1. alpha-PbO in P4/nmm: PBEsol+D3(BJ) cell volume per atom 18.4 Å³/atom [measured: volume 19.64 Å³/atom (diffraction)]
2. MgCdZn4O6 in P2/m, +0.8% biaxial strain in the (001) plane: PBE cell volume per atom 10.8 Å³/atom
3. In4Al2As5Sb in No. 8, under biaxial strain of +2% in the (100) plane: PET-OMAD-S (machine-learned potential) cell volume per atom 28.1 Å³/atom
4. Zn2SiGeP4 in No. 7, under biaxial strain of +3.6% in the (010) plane: r2SCAN cell volume per atom 20.5 Å³/atom
5. ordered Si0.5Ge0.5 in No. 166: AM05 cell volume per atom 21.5 Å³/atom
6. cubic SrTiO3 in Pm-3m, +2% uniaxial strain along [001]: optB88-vdW cell volume per atom 12.2 Å³/atom [measured: unstrained SrTiO3 (Pm-3m): volume 11.91 Å³/atom (diffraction)]
7. CuPt-ordered GaAlAs2 in R3m, +0.75% uniaxial strain along [0001]: r2SCAN cell volume per atom 22.9 Å³/atom
8. K3In3Bi2 in P-6m2: MACE-MPA-0 (machine-learned potential) cell volume per atom 38.4 Å³/atom
9. In2Al2As3P in Amm2: r2SCAN cell volume per atom 24.8 Å³/atom
10. LiMn3F7 in No. 15: PBE+U cell volume per atom 13.4 Å³/atom
11. Zr10AlPb6Sn in No. 162, ε_[11-20] = +0.75%, uniaxial: PBEsol cell volume per atom 22.1 Å³/atom
12. TaWMo2C4 in No. 187, ε_[1-100] = +3%, uniaxial: PBEsol cell volume per atom 12.1 Å³/atom
13. ordered In0.25Ga0.75As in No. 38: PBEsol cell volume per atom 24.1 Å³/atom
14. SnGe3 in P3m1: LAK cell volume per atom 27.5 Å³/atom
15. W3MoC4 in Amm2, +2.25% uniaxial strain along [100]: RPBE cell volume per atom 10.7 Å³/atom
16. ordered In1.5Ga0.5O3 in No. 146, ε_[0001] = +1.2%, uniaxial: PBE cell volume per atom 12.4 Å³/atom
17. CuPt-ordered InSb0.5As0.5: PBE cell volume per atom 33.0 Å³/atom
18. LaLuCO in No. 160, ε_[0001] = +3%, uniaxial: r2SCAN cell volume per atom 16.8 Å³/atom
19. Mg4NSbBr2 in No. 119: SevenNet-0 (machine-learned potential) cell volume per atom 22.2 Å³/atom
20. ferrous fluoride in No. 136: WC cell volume per atom 11.9 Å³/atom [measured: volume 12.16 Å³/atom (diffraction)]
21. AuCuSn8 in No. 21, ε_[010] = +0.8%, uniaxial: PBE cell volume per atom 25.6 Å³/atom
22. KMnP3O9 in No. 188: PBE+U cell volume per atom 14.5 Å³/atom
23. Sn2S3Se in P3m1: PBE+D3(BJ) cell volume per atom 23.3 Å³/atom
24. lithium selenide in No. 225, at 4 GPa: PET-OMat-S+D3(BJ) (machine-learned potential) cell volume per atom 15.3 Å³/atom [measured: Li2Se (Fm-3m) at ambient pressure: volume 18.05 Å³/atom (diffraction)]
25. sulphur in No. 221: r2SCAN cell volume per atom 17.0 Å³/atom [measured: S (Fddd): volume 25.78 Å³/atom (diffraction)]
26. TaWMo2P4 in Cm: SevenNet-0 (machine-learned potential) cell volume per atom 14.9 Å³/atom
27. KNbO3 in P4mm, -1.6% biaxial strain in the (001) plane: PBE (remark: doubtful) cell volume per atom 13.8 Å³/atom [measured: unstrained KNbO3 (P4mm): volume 12.98 Å³/atom (diffraction)]
28. YScAlN3 in No. 156, ε_[1-100] = +0.8%, uniaxial: PET-OMat-S+D3(BJ) (machine-learned potential) cell volume per atom 11.3 Å³/atom
29. AuCu2 in No. 139, ε_[110] = +0.5%, uniaxial: EAM (force field) cell volume per atom 13.5 Å³/atom
30. In5P4Sb in I-4m2: PBEsol cell volume per atom 27.1 Å³/atom
31. ordered Mg0.5Zn0.5Se in No. 160, ε_[0001] = +1.5%, uniaxial: PET-OMAD-S+D3(BJ) (machine-learned potential) cell volume per atom 23.6 Å³/atom
32. chromium(VI) oxide in No. 40: r2SCAN+rVV10 cell volume per atom 13.7 Å³/atom [measured: volume 14.71 Å³/atom (diffraction)]